Computed values

crystal, symmetry, system, experiment, functional, remark, result
PdSb2, Pnnm, -, -, PET-OMAD-S (machine-learned potential), without LO-TO splitting, highest Γ-point phonon frequency 205 cm⁻¹
CaLaZr2O6, R32, -, -, r²SCAN, -, density of states N(E) averaged over approximately E_F ± 0.2 eV 0.440 states/eV per atom
YInO3, Pnma, under an applied pressure of 1.5 GPa, YInO3 (P63cm) at ambient pressure: volume = 13.86 Å³/atom (diffraction), PBEsol, -, volume 13 Å3/atom
Zn8Te7S, P3m1, -, -, r2SCANh, doubtful: it includes the strain energy of another functional's geometry, ΔH_mix relative to ZnS (P63mc) and ZnTe (P63mc) 23.04 meV per atom